DFT results

We ran MACE-MPA-0 (machine-learned potential) on Nb5Cu in P2/m and found that its V/N is 17 Å^3/atom. We ran r²SCAN on monoclinic MgHf₂Zr₂N₅ in #8 and found that its V/N is 12 Å^3/atom. When trigonal Al₆N₅As in #157 is calculated with PBEsol, the V/N is 12 Å^3/atom. When In2GeS in I-42d is calculated with HSE06, the V/N is 28 Å^3/atom. We ran PET-OMat-S (machine-learned potential) on monoclinic Ca₂Pd₂In₃ in #12 and found that its V/N is 24 Å^3/atom. When monoclinic Sc₃InGa₄O₁₂ in #12 is calculated with PBEsol, the V/N is 11 Å^3/atom. When Y3ScIn4 in P4/mmm is calculated with r²SCAN, the V/N is 25 Å^3/atom. When rhombohedral In₅P₄As in #166 is calculated with PET-MAD-S 1.6 (machine-learned potential), the V/N is 21 Å^3/atom. We ran PET-OMAD-S (machine-learned potential) on tetragonal SrLa₂Ag in #99 (remark: doubtful: it relaxed to a cell whose proportions differ from the given one's by over 8%) and found that its V/N is 32 Å^3/atom. We ran MACE-MPA-0 (machine-learned potential) on monoclinic Si₅C₃Sn₂ in #8 and found that its V/N is 16 Å^3/atom. When tetragonal Pt₂Pd₂SiGe in #99 is calculated with PBEsol, the V/N is 15 Å^3/atom. When perovskite barium metastannate is calculated with PET-OMat-S (machine-learned potential), the V/N is 15 Å^3/atom. Measurements on it find a volume of 13.87 Å³/atom (diffraction). When tetragonal Hf₂TiRu in #123 is calculated with PBEsol, the V/N is 18 Å^3/atom. When orthorhombic HfTaCr in #74 is calculated with HSE06, the V/N is 17 Å^3/atom. We ran SevenNet-0 (machine-learned potential) on LuBiO4 in P21/c and found that its V/N is 14 Å^3/atom. We ran rVV10 on monoclinic TaWO₄ in #8 and found that its V/N is 12 Å^3/atom.